Simulation summary

Calculations on RuCu4 in I4/mmm with r²SCAN+SOC yield a heat of formation of 0.14 eV atom⁻¹. Calculations on GaAl2BP4 in P3m1 with TPSS yield a heat of formation of -0.33 eV atom⁻¹. With MACE-MPA-0 (machine-learned potential), we obtain for WCoPtNi in P-1 a mean atomic volume of 13.2 Å^3/atom. Calculations on CoPt2 in Immm with HSE06 (remark: doubtful: the run may have ended in a false, metastable or unconverged electronic or spin state; without LO-TO splitting) yield a highest phonon wavenumber at q = 0 (without LO–TO splitting) of 221 cm-1. Calculations on zinc-blende mercury(II) telluride (+2.4% biaxial strain in the (001) plane) with CAM-B3LYP (remark: doubtful: the run may have ended in a false, metastable or unconverged electronic or spin state) yield a mean atomic volume of 36.0 Å^3/atom. Experiment gives unstrained HgTe (F-43m) a volume of 33.70 Å³/atom (diffraction). With r²SCAN+D3(BJ), we obtain for TiSnPtS6 in R3 (+1.2% biaxial strain in the (0001) plane) (remark: doubtful: the cells may differ in a second way, such as a distortion that only some of them made, so their differences needn't come from the stated change; without LO-TO splitting) a highest phonon wavenumber at q = 0 (without LO–TO splitting) of 327 cm-1. Calculations on Ba2SbBr in R-3m with mBEEF yield a theoretical smallest direct gap of 1.623 eV. With HSE06, we obtain for YPdSi2 in R-3m (on the lattice of YPdGe2) a theoretical Eg of 0.00 eV. Calculations on Cu6BSn2 in Fm-3m with PET-OMat-S (machine-learned potential) yield a mean atomic volume of 14.0 Å^3/atom. Calculations on Rb3NaAuICl2 in Pm (+0.75% shear strain between [100] and [010]) with HSE06 yield a lowest optical phonon frequency at Γ (imaginary shown as negative) of 26.51 cm-1. Calculations on YAu2Sn in I4/mmm with AM05 yield a mean atomic volume of 20.8 Å^3/atom. Calculations on CsPbBr3 in Cmcm (+2.4% biaxial strain in the (010) plane) with HISS+SOC yield a theoretical Eg of 2.85 eV. Calculations on ordered Hg0.75Zn0.25Te in Amm2 with GGA-PBEsol yield a lowest optical phonon frequency at Γ (imaginary shown as negative) of 16.46 cm-1. With r²SCAN, we obtain for Ba4SbICl4 in Cm (+1.5% uniaxial strain along [010]) (remark: without LO-TO splitting) a highest phonon wavenumber at q = 0 (without LO–TO splitting) of 186 cm-1. Calculations on ZnIn2SnO6 in R3 with v2-sregTM yield a directional harmonic mean hole mass ⟨1/mh*⟩⁻¹ of 1.971 m0. With AM05, we obtain for BaBi2Al2O7 in R32 a conduction-band effective mass of 0.89 m0.